Formula & Space group & System & Functional & Remark & Calculated E$_{gap}$ [eV] & measured \\
\hline
hexagonal tungsten(IV) oxide & P6$_{3}$/mmc & - & optB88-vdW & - & 1.0 & - \\
trigonal ordered Cd$_{0.25}$Zn$_{0.75}$O & P3m1 & biaxially strained by -1.5% in the (0001) plane & PBE & doubtful: the gap is so narrow that the bands may be crossed or inverted & 0.1 & Cd0.25Zn0.75O (alloy, P63mc): band gap = 2.46 eV (film, near-band-edge luminescence) \\
tetragonal TiTaCr$_{2}$C$_{2}$ & P4mm & - & r2SCAN & - & 0.0 & - \\
rhombohedral Ge$_{2}$As$_{2}$STe$_{4}$ & R3m & - & HSE06 & - & 0.6 & - \\
orthorhombic SnPbZr$_{2}$O$_{6}$ & Pmm2 & - & SCAN & - & 1.8 & - \\
PbZrO3 & I4/mcm & - & SCAN & - & 2.5 & - \\
B2 potassium bromide & - & under 8 GPa pressure & PBEsol+SOC & - & 4.9 & KBr (rock-salt, Fm-3m) at ambient pressure: band gap = 7.5 eV (approximate) \\
tetragonal beryllium monosulfide & P4$_{2}$/mnm & - & GW (G0W0@PBE) & - & 4.8 & BeS (F-43m): band gap = 5.5 eV \\